DFT results

## trigonal NaCuCl$_{2}$ (P3m1)
PET-OMat-S+D3(BJ) (machine-learned potential) results
VRH shear modulus G: 4.87 GPa
Young's modulus (Voigt–Reuss–Hill average): 13.94 GPa
C$_{11}$: 43.40 GPa
C$_{12}$: 32.36 GPa
C$_{13}$: 23.68 GPa
C$_{33}$: 61.74 GPa

## tetragonal TaTe$_{4}$ (tantalum tetratelluride) (P4/mcc)
r2SCAN results
VRH shear modulus G: 23.88 GPa
Young's modulus (Voigt–Reuss–Hill average): 59.38 GPa
C$_{11}$: 81.15 GPa
C$_{12}$: 20.77 GPa
C$_{13}$: 10.43 GPa
C$_{33}$: 101.5 GPa

## monoclinic Ni$_{3}$In$_{2}$Bi$_{2}$ (C2/m)
SevenNet-0 (machine-learned potential) results
VRH shear modulus G: 19.68 GPa
Young's modulus (Voigt–Reuss–Hill average): 54.76 GPa

## rhombohedral MoSi$_{7}$C$_{8}$ (R3m)
PET-MAD-S 1.6 (machine-learned potential) results
VRH shear modulus G: 146.6 GPa
Young's modulus (Voigt–Reuss–Hill average): 355.7 GPa
C$_{11}$: 427.8 GPa
C$_{12}$: 113.8 GPa
C$_{13}$: 73.86 GPa
C$_{33}$: 481.5 GPa

## monoclinic Si$_{5}$C$_{3}$Sn$_{2}$ (Cm)
PET-OMat-S (machine-learned potential) results
VRH shear modulus G: 45.20 GPa
Young's modulus (Voigt–Reuss–Hill average): 116.1 GPa
highest Γ-point phonon frequency of the simulation cell: 950.6 cm^-1
Voigt-Reuss-Hill Poisson ratio ν$_{VRH}$: 0.285
longitudinal sound velocity v$_{l}$ (polycrystalline): 5.975 km s⁻¹
v$_{t}$ (polycrystal): 3.278 km s⁻¹

## monoclinic W$_{6}$Mo (C2/m)
PET-MAD-S 1.6 (machine-learned potential) results
VRH shear modulus G: 120.9 GPa
Young's modulus (Voigt–Reuss–Hill average): 308.3 GPa
Voigt-Reuss-Hill Poisson ratio ν$_{VRH}$: 0.275
longitudinal sound velocity v$_{l}$ (polycrystalline): 4.666 km s⁻¹
v$_{t}$ (polycrystal): 2.600 km s⁻¹
Debye temperature from elastic constants: 342.8 K

## rhombohedral CdSnS$_{3}$ (R$\bar{3}$)
MACE-MPA-0 (machine-learned potential) results
VRH shear modulus G: 14.94 GPa
Young's modulus (Voigt–Reuss–Hill average): 41.51 GPa
C$_{11}$: 105.6 GPa
C$_{12}$: 61.48 GPa
C$_{13}$: 36.61 GPa
C$_{33}$: 88.60 GPa

## cubic Al$_{3}$GaAs$_{4}$ (P$\bar{4}$3m)
MACE-MPA-0 (machine-learned potential) results
VRH shear modulus G: 34.65 GPa
Young's modulus (Voigt–Reuss–Hill average): 90.77 GPa
mixing energy relative to GaAs and AlAs in the F$\bar{4}$3m structure: -1.956 meV atom⁻¹
Voigt-Reuss-Hill Poisson ratio ν$_{VRH}$: 0.310
theoretical Vickers hardness (H$_{v}$, empirical model): 5.233 GPa
longitudinal sound velocity v$_{l}$ (polycrystalline): 5.619 km s⁻¹

## cubic Ge$_{5}$C$_{3}$ (P$\bar{4}$3m)
PET-OMat-S (machine-learned potential) results
VRH shear modulus G: 88.96 GPa
Young's modulus (Voigt–Reuss–Hill average): 215.8 GPa
C$_{11}$: 215.0 GPa
C$_{12}$: 80.23 GPa
C$_{44}$: 107.1 GPa
highest Γ-point phonon frequency of the simulation cell: 593.9 cm^-1

## trigonal Ti$_{3}$CrFe$_{4}$S$_{8}$ (P$\bar{3}$m1)
SevenNet-l3i5 (machine-learned potential) results
remark: doubtful: it relaxed to a cell whose proportions differ from the given one's by over 8%
VRH shear modulus G: 52.88 GPa
Young's modulus (Voigt–Reuss–Hill average): 140.3 GPa
C$_{11}$: 169.1 GPa
C$_{12}$: 95.36 GPa
C$_{13}$: 125.5 GPa
C$_{33}$: 217.8 GPa

## monoclinic NaLiTi$_{2}$O$_{4}$ (C2/m)
PET-OMat-S (machine-learned potential) results
VRH shear modulus G: 69.48 GPa
Young's modulus (Voigt–Reuss–Hill average): 172.7 GPa
highest Γ-point phonon frequency of the simulation cell: 551.3 cm^-1
Voigt-Reuss-Hill Poisson ratio ν$_{VRH}$: 0.243
longitudinal sound velocity v$_{l}$ (polycrystalline): 7.255 km s⁻¹
v$_{t}$ (polycrystal): 4.229 km s⁻¹

## L12 Ag$_{3}$Au
EAM (force field) results
VRH shear modulus G: 34.33 GPa
Young's modulus (Voigt–Reuss–Hill average): 93.52 GPa
mixing enthalpy (reference states: Ag and Au, both in space group Fm$\bar{3}$m): 10.36 meV atom⁻¹

## trigonal Zr$_{10}$CuAuSn$_{6}$ (P$\bar{3}$1m)
PET-OMat-S (machine-learned potential) results
VRH shear modulus G: 60.86 GPa
Young's modulus (Voigt–Reuss–Hill average): 153.5 GPa
highest Γ-point phonon frequency of the simulation cell: 228.5 cm^-1
mixing energy relative to Zr$_{5}$CuSn$_{3}$ and Zr$_{5}$AuSn$_{3}$ in the P63/mcm structure: -1.679 meV atom⁻¹
Voigt-Reuss-Hill Poisson ratio ν$_{VRH}$: 0.261
longitudinal sound velocity v$_{l}$ (polycrystalline): 4.843 km s⁻¹

## ScInSiGeO7 (P1)
MACE-MPA-0 (machine-learned potential) results
VRH shear modulus G: 54.54 GPa
Young's modulus (Voigt–Reuss–Hill average): 144.7 GPa
highest Γ-point phonon frequency of the simulation cell: 1004 cm^-1
Voigt-Reuss-Hill Poisson ratio ν$_{VRH}$: 0.326
longitudinal sound velocity v$_{l}$ (polycrystalline): 6.905 km s⁻¹
v$_{t}$ (polycrystal): 3.507 km s⁻¹

## CuAu-ordered InGaSb$_{2}$
PBE+D3(BJ) results
remark: doubtful
VRH shear modulus G: 21.14 GPa
Young's modulus (Voigt–Reuss–Hill average): 54.84 GPa
C$_{11}$: 74.04 GPa
C$_{12}$: 26.22 GPa
C$_{13}$: 34.11 GPa
C$_{33}$: 67.92 GPa

## trigonal Sn$_{2}$GeSi (P3m1)
PET-OMAD-S (machine-learned potential) results
VRH shear modulus G: 24.39 GPa
Young's modulus (Voigt–Reuss–Hill average): 63.40 GPa
C$_{11}$: 84.73 GPa
C$_{12}$: 37.22 GPa
C$_{13}$: 31.59 GPa
C$_{33}$: 105.1 GPa

## rhombohedral Sc$_{2}$BiAlO$_{6}$ (R$\bar{3}$)
MACE-MPA-0 (machine-learned potential) results
VRH shear modulus G: 65.70 GPa
Young's modulus (Voigt–Reuss–Hill average): 170.9 GPa
C$_{11}$: 295.9 GPa
C$_{12}$: 133.3 GPa
C$_{13}$: 64.89 GPa
C$_{33}$: 209.8 GPa

## orthorhombic Hf$_{3}$Ti$_{3}$N$_{4}$O$_{6}$ (Amm2)
MACE-MPA-0+D3(BJ) (machine-learned potential) results
VRH shear modulus G: 70.55 GPa
Young's modulus (Voigt–Reuss–Hill average): 185.5 GPa
Voigt-Reuss-Hill Poisson ratio ν$_{VRH}$: 0.314

## CdInAlO4 (R3m)
MACE-MPA-0 (machine-learned potential) results
VRH shear modulus G: 42.13 GPa
Young's modulus (Voigt–Reuss–Hill average): 115.2 GPa
C$_{11}$: 198.5 GPa
C$_{12}$: 103.5 GPa
C$_{13}$: 107.8 GPa
C$_{33}$: 273.0 GPa

## tetragonal CsPbBr$_{2}$Cl (P4/mmm)
PET-OMat-S+D3(BJ) (machine-learned potential) results
VRH shear modulus G: 9.22 GPa
Young's modulus (Voigt–Reuss–Hill average): 24.22 GPa
highest Γ-point phonon frequency of the simulation cell: 129.9 cm^-1

## rhombohedral La$_{2}$BiAlO$_{6}$ (R$\bar{3}$)
SevenNet-0 (machine-learned potential) results
VRH shear modulus G: 32.50 GPa
Young's modulus (Voigt–Reuss–Hill average): 89.74 GPa
highest Γ-point phonon frequency of the simulation cell: 575.3 cm^-1
Voigt-Reuss-Hill Poisson ratio ν$_{VRH}$: 0.381
longitudinal sound velocity v$_{l}$ (polycrystalline): 4.874 km s⁻¹
v$_{t}$ (polycrystal): 2.139 km s⁻¹

## rhombohedral Zn$_{5}$S$_{4}$Se (R3m)
PET-OMat-S (machine-learned potential) results
VRH shear modulus G: 32.48 GPa
Young's modulus (Voigt–Reuss–Hill average): 83.75 GPa
C$_{11}$: 118.1 GPa
C$_{12}$: 44.22 GPa
C$_{13}$: 36.31 GPa
C$_{33}$: 126.6 GPa

## orthorhombic IrPtSi$_{2}$ (Pmc2$_{1}$)
PET-OMat-S (machine-learned potential) results
VRH shear modulus G: 84.31 GPa
Young's modulus (Voigt–Reuss–Hill average): 221.2 GPa

## hexagonal KNa$_{4}$Ba (P$\bar{6}$m2)
MACE-MPA-0 (machine-learned potential) results
VRH shear modulus G: 3.30 GPa
Young's modulus (Voigt–Reuss–Hill average): 8.55 GPa
C$_{11}$: 11.03 GPa
C$_{12}$: 4.91 GPa
C$_{13}$: 4.39 GPa
C$_{33}$: 13.39 GPa

## cubic BaSrZrTiO$_{6}$ (F$\bar{4}$3m)
SevenNet-l3i5 (machine-learned potential) results
VRH shear modulus G: 79.92 GPa
Young's modulus (Voigt–Reuss–Hill average): 205.3 GPa
highest Γ-point phonon frequency of the simulation cell: 788.9 cm^-1
Voigt-Reuss-Hill Poisson ratio ν$_{VRH}$: 0.284
longitudinal sound velocity v$_{l}$ (polycrystalline): 6.930 km s⁻¹
v$_{t}$ (polycrystal): 3.805 km s⁻¹

## monoclinic ScInGa$_{2}$Al$_{4}$P$_{8}$ (Pm)
PET-OMat-S+D3(BJ) (machine-learned potential) results
VRH shear modulus G: 33.40 GPa
Young's modulus (Voigt–Reuss–Hill average): 87.80 GPa
highest Γ-point phonon frequency of the simulation cell: 456.8 cm^-1
mixing energy relative to InGaAl$_{2}$P$_{4}$ and ScGaAl$_{2}$P$_{4}$ in the Pm structure: 0.156 meV atom⁻¹
Voigt-Reuss-Hill Poisson ratio ν$_{VRH}$: 0.314
longitudinal sound velocity v$_{l}$ (polycrystalline): 6.238 km s⁻¹

## B2 AlRu (Pm$\bar{3}$m)
PET-MAD-S 1.6 (machine-learned potential) results
VRH shear modulus G: 107.9 GPa
Young's modulus (Voigt–Reuss–Hill average): 274.4 GPa
C$_{11}$: 316.9 GPa
C$_{12}$: 141.8 GPa
C$_{44}$: 124.0 GPa
Voigt-Reuss-Hill Poisson ratio ν$_{VRH}$: 0.272
experiment: shear modulus = 106 GPa (polycrystal, experimental column of Table 8), Young's modulus = 271 GPa (polycrystal, experimental column of Table 8), Poisson's ratio = 0.28 (polycrystal, experimental column of Table 8)

## rhombohedral CoCu (R$\bar{3}$m)
PET-OMat-S (machine-learned potential) results
VRH shear modulus G: 70.24 GPa
Young's modulus (Voigt–Reuss–Hill average): 185.1 GPa
C$_{11}$: 305.2 GPa
C$_{12}$: 137.3 GPa
C$_{13}$: 87.25 GPa
C$_{33}$: 292.2 GPa

## Na10In2Se7S (Pm)
MACE-MPA-0 (machine-learned potential) results
VRH shear modulus G: 9.40 GPa
Young's modulus (Voigt–Reuss–Hill average): 24.59 GPa
highest Γ-point phonon frequency of the simulation cell: 267.8 cm^-1
mixing energy relative to Na$_{5}$InS$_{4}$ and Na$_{5}$InSe$_{4}$ in the P21/m structure: -0.716 meV atom⁻¹
Voigt-Reuss-Hill Poisson ratio ν$_{VRH}$: 0.308
longitudinal sound velocity v$_{l}$ (polycrystalline): 3.233 km s⁻¹

## monoclinic WMoO$_{4}$ (Cm)
PET-MAD-S 1.6+D3(BJ) (machine-learned potential) results
VRH shear modulus G: 71.46 GPa
Young's modulus (Voigt–Reuss–Hill average): 176.8 GPa
Voigt-Reuss-Hill Poisson ratio ν$_{VRH}$: 0.237

## Fe2Co4InAl (R-3m)
PET-OMat-S (machine-learned potential) results
VRH shear modulus G: 74.90 GPa
Young's modulus (Voigt–Reuss–Hill average): 196.8 GPa
C$_{11}$: 302.8 GPa
C$_{12}$: 121.1 GPa
C$_{13}$: 109.6 GPa
C$_{33}$: 299.6 GPa

## tetragonal CsAgO (I4/mmm)
SevenNet-l3i5 (machine-learned potential) results
VRH shear modulus G: 8.52 GPa
Young's modulus (Voigt–Reuss–Hill average): 22.71 GPa
C$_{11}$: 36.90 GPa
C$_{12}$: 15.05 GPa
C$_{13}$: 14.88 GPa
C$_{33}$: 39.33 GPa